First-principles data

crystal	symmetry	system	experiment	functional	V/N [Å3/atom]
Al2Y6C	Fm-3m, no. 225	-	-	PET-OMAD-S (machine-learned potential)	24.6
AlAgGeS4	I-4, no. 82	-	-	PBEsol	21.9
NiPd	Pm-3m, no. 221	-	-	r2SCAN+rVV10	12.8
Mg2La3In	Cmmm	-	-	PBEsol	29.7
AuMoZr2	Fm-3m, no. 225	(001) plane strained biaxially by +3%	-	HSE06	19.5
SbOBr	P4/nmm	-	-	SevenNet-0+D3(BJ) (machine-learned potential)	19.9
T-NbYO4	-	+1.5% [001] uniaxial strain	unstrained NbYO4 (C2/c): volume = 12.22 Å³/atom (diffraction)	MACE-MPA-0 (machine-learned potential)	13.1
CdMg2S2Se	Cmc2_1, no. 36	-	-	PBEsol	24.3
VTiGe4	F222, no. 22	-	-	r2SCAN	15.1
Nb2WVC4	Cm	-	-	PET-OMat-S (machine-learned potential)	10.8
Al4AsSb3	Amm2, no. 38	-	-	r2SCAN	27.8
BiSb3Se4Te2	R3m	-	-	rVV10	30.5
ZnNbSc2	P4/mmm, no. 123	(100) plane strained biaxially by -3.6%	-	r2SCAN	18.7
AgLaSi	I4_1md, no. 109	(001) plane strained biaxially by -2.4%	-	r2SCAN	23.1
GaInMg5	P4/mmm, no. 123	-	-	SevenNet-0 (machine-learned potential)	23.0
L10 CuPd	P4/mmm, no. 123	-	CuPd (Pm-3m): volume = 13.34 Å³/atom (diffraction)	PET-OMAD-S (machine-learned potential)	13.0